DFT results

- TeO2 (tellurium dioxide) (space group Pma2, #28): r²SCAN+rVV10 volume 18.2 Å³ per atom [measured: TeO2 (P41212): volume = 14.70 Å³/atom (diffraction)]
- Cu2ZrCl6 (space group P-1, #2): r²SCAN+D4 volume 22.7 Å³ per atom
- Hg2Cd (space group I4/mmm, #139): r2SCAN volume 23.9 Å³ per atom
- perovskite calcium titanium oxide (space group Pnma, #62): r2SCAN volume 11.1 Å³ per atom [measured: volume = 11.18 Å³/atom (diffraction)]
- TmHgPb (space group P-62m, #189): r2SCAN volume 26.2 Å³ per atom
- ZrBr2 (space group P-3m1): PBE volume 28.7 Å³ per atom
- SrThN2 (space group R-3m, #166): r2SCAN volume 18.3 Å³ per atom
- Mg3In (space group R-3m, #166): r2SCAN volume 22.2 Å³ per atom
- LiCa2Pd2 (space group Immm, #71): r2SCAN volume 21.4 Å³ per atom
- RaIF (space group P4/nmm, #129): r²SCAN+rVV10 volume 30.5 Å³ per atom
- HfTaC2 (space group P4/nmm): r²SCAN+rVV10 volume 11.7 Å³ per atom
- Li2ThP2 (space group P-3m1, #164): r2SCAN volume 20.8 Å³ per atom